[r2SCAN] wurtzite zinc sulfide [P6_3mc, No. 186]: volume = 19.6 Å³ per atom [expt.: volume = 19.81 Å³/atom (diffraction)]
[SevenNet-0+D3(BJ) (machine-learned potential)] pilsenite (Bi4Te3) [R-3m], +3% biaxial strain in the (0001) plane: volume = 34.1 Å³ per atom [expt.: unstrained Bi4Te3 (R-3m): volume = 34.22 Å³/atom (diffraction)]